{"formula": "MgLa2ZrO6", "sg": "R-3, #148", "case": "(0001) plane strained biaxially by +1.5%, remaining dimensions unchanged", "xc": "M06-HF", "calculated minimum direct energy gap [eV]": 13.07, "50th-percentile optical transition energy [eV]": 17.71}
{"formula": "Ti3S5Se", "sg": "R3, #146", "xc": "DFT-HSE06", "calculated minimum direct energy gap [eV]": 1.035}
{"formula": "CsHgTlCl6", "sg": "P312", "case": "+3% uniaxial strain along [11-20]", "xc": "DFT-HSE06", "calculated minimum direct energy gap [eV]": 3.299, "strain energy [meV atom⁻¹]": 0.527, "uniaxial stress σ (positive in tension) [GPa]": 0.193}
{"formula": "Bi2Se2Te", "sg": "Pm, #6", "experimental value": "Bi2Se2Te (alloy, R-3m): band gap 0.25 eV (ARPES at 10-80 K)", "xc": "evGW0@r²SCAN", "calculated minimum direct energy gap [eV]": 0.762}
{"formula": "Pb2CdSnS4", "sg": "R-3m, #166", "xc": "DFT-r2SCAN", "calculated minimum direct energy gap [eV]": 0.625}
{"formula": "Ge2As2Te5", "sg": "P-3m1, #164", "case": "+1.5% axial strain along [0001] at fixed cross-section", "xc": "DFT (LDA)", "calculated minimum direct energy gap [eV]": 0.414}
{"formula": "Co2WSi3", "sg": "P-4m2", "case": "+0.8% biaxial strain in the (001) plane", "xc": "DFT-HSE06", "calculated minimum direct energy gap [eV]": 0.982, "strain energy [meV atom⁻¹]": 1.976, "average in-plane stress (tensile positive) [GPa]": 3.137}
{"formula": "MgHF", "sg": "Pmn2_1, #31", "xc": "evGW0@PBEsol", "calculated minimum direct energy gap [eV]": 8.326, "50th-percentile optical transition energy [eV]": 12.69}
{"formula": "Cs4RbCuSb2", "sg": "R-3m, #166", "case": "under uniaxial strain of +1% in the [1-100] direction", "xc": "DFT-HSE06", "calculated minimum direct energy gap [eV]": 1.499, "strain energy [meV atom⁻¹]": 0.064, "uniaxial stress σ (positive in tension) [GPa]": 0.061}
{"formula": "GaSCl", "sg": "Amm2, #38", "xc": "DFT (LDA)", "calculated minimum direct energy gap [eV]": 2.852}
{"formula": "Ti2PtS6", "sg": "P-3m1, #164", "case": "in the Hf2PtS6 lattice", "xc": "HSE06+D3(BJ)", "calculated minimum direct energy gap [eV]": 0.857}
{"formula": "CsCl-type CsBr", "sg": "Pm-3m", "experimental value": "band gap 7.3 eV", "xc": "evGW0@r²SCAN", "calculated minimum direct energy gap [eV]": 7.309}
{"formula": "LaSeF", "sg": "P6_3/mmc, #194", "case": "(0001) plane strained biaxially by +2%, remaining dimensions unchanged", "experimental value": "unstrained LaSeF (P63/mmc): band gap 2.81 eV (powder, diffuse reflectance)", "xc": "DFT-PBEsol", "calculated minimum direct energy gap [eV]": 1.577}
{"formula": "C5H4N2O3Te2", "sg": "P-1, #2", "xc": "M11", "calculated minimum direct energy gap [eV]": 7.245}
{"formula": "CaAg2GeO4", "sg": "I222", "case": "on the lattice of SrAg2GeO4", "xc": "DFT-HSE06", "remark": "doubtful", "calculated minimum direct energy gap [eV]": 2.054}
{"formula": "Al3SiCP2N", "sg": "Pm", "xc": "DFT-HSE06", "calculated minimum direct energy gap [eV]": 1.444}
{"formula": "LaFCl2", "sg": "R3m, #160", "case": "under uniaxial strain of +1.5% in the [1-100] direction", "xc": "B3LYP", "calculated minimum direct energy gap [eV]": 6.472}
{"formula": "alpha-As2Te3", "experimental value": "band gap 1.0 eV (298 K)", "xc": "HSEsol", "calculated minimum direct energy gap [eV]": 0.831}
{"formula": "C5FeO5", "sg": "C2/c, #15", "case": "-2% (001) biaxial strain", "xc": "GW (G₀W₀@r²SCAN)", "calculated minimum direct energy gap [eV]": 6.347}
{"formula": "triclinic CaGe2O5", "case": "+1% (010) biaxial strain", "xc": "DFT-HSE06", "calculated minimum direct energy gap [eV]": 4.487, "strain energy [meV atom⁻¹]": 1.803, "average in-plane stress (tensile positive) [GPa]": 2.806}
{"formula": "YLuAl2O6", "sg": "P4/mmm, #123", "case": "in the LaLuAl2O6 lattice", "xc": "DFT-HSE06", "calculated minimum direct energy gap [eV]": 4.707}
{"formula": "Cs2KRbMg2Cd2Sb4", "sg": "Fmm2", "case": "+2.4% uniaxial strain along [100], other dimensions held", "xc": "M11", "calculated minimum direct energy gap [eV]": 4.810}
{"formula": "Cs2PbF2I4", "sg": "I4/mmm, #139", "xc": "DFT (LDA)", "calculated minimum direct energy gap [eV]": 0.377}
{"formula": "IAtCl2", "sg": "P-1, #2", "case": "1 GPa", "xc": "optB88-vdW", "calculated minimum direct energy gap [eV]": 0.705}